{"formula": "monostrontium ruthenate", "sg": "Imma, No. 74", "xc": "PBEsol", "remark": "without LO-TO splitting", "highest optical phonon frequency at Γ [cm⁻¹]": 663}
{"formula": "SrCdO2", "sg": "P4/mmm", "case": "on the lattice of SrCaO2", "xc": "HSE06", "calculated lowest direct bandgap [eV]": 1.669}
{"formula": "Ti6O", "sg": "P-31m, No. 162", "case": "+3.6% uniaxial strain along [0001], other dimensions held", "xc": "HSE06", "frequency of the lowest Γ-point optical mode (negative values denote imaginary frequencies) [cm⁻¹]": 165.2}
{"formula": "δ-SnAu", "sg": "P63/mmc, No. 194", "case": "-0.5% uniaxial strain along [11-20]", "xc": "r2SCAN", "remark": "doubtful: the k-mesh, or the interpolation on it, may be too coarse", "frequency of the lowest Γ-point optical mode (negative values denote imaginary frequencies) [cm⁻¹]": 48.89, "dimensionless electron–phonon coupling λ_el-ph": 0.540, "average distance an electron travels between collisions at room temperature [nm]": 9.776}
{"formula": "NbVO5", "sg": "P4/nmm", "case": "at 3 GPa", "xc": "B1WC", "calculated band gap [eV]": 3.07}
{"formula": "platinum digermanide", "sg": "Pnnm, No. 58", "case": "-1% biaxial strain in the (001) plane", "experimental value": "unstrained PtGe2 (Pnnm): volume 17.39 Å³/atom (diffraction)", "xc": "HSE06", "V/N [Å³/atom]": 17.4}
{"formula": "Rb2LiRhF6", "sg": "Fm-3m", "xc": "HSE06", "remark": "without LO-TO splitting", "highest optical phonon frequency at Γ [cm⁻¹]": 530}
{"formula": "Mo6Ta2W", "sg": "P-31m, No. 162", "xc": "PBEsol", "frequency of the lowest Γ-point optical mode (negative values denote imaginary frequencies) [cm⁻¹]": 118.7, "300 K lattice-scattering resistivity in the basal plane [μΩ-cm]": 5.434, "c-axis electron-phonon resistivity at room temperature [μΩ-cm]": 4.873, "dimensionless electron–phonon coupling λ_el-ph": 0.266, "average distance an electron travels between collisions at room temperature [nm]": 16.74}